Calculated properties

NiMnV$_{6}$ in P4/mmm, #123
functional: r2SCAN
volume per atom: 12.6 Å3/atom

IrRbTeO$_{6}$ in P312, #149
functional: r2SCAN
volume per atom: 16.7 Å3/atom

Sn$_{2}$Zn$_{2}$Ba in I4/mmm, #139
functional: r2SCAN
volume per atom: 26.0 Å3/atom
experiment: Sn2Zn2Ba (P4/nmm): volume = 24.92 Å³/atom (diffraction)

C$_{8}$HCsN$_{4}$O$_{2}$ in P$\bar{1}$, #2
functional: r2SCAN+rVV10
volume per atom: 14.2 Å3/atom
experiment: volume = 14.87 Å³/atom (295 K, diffraction)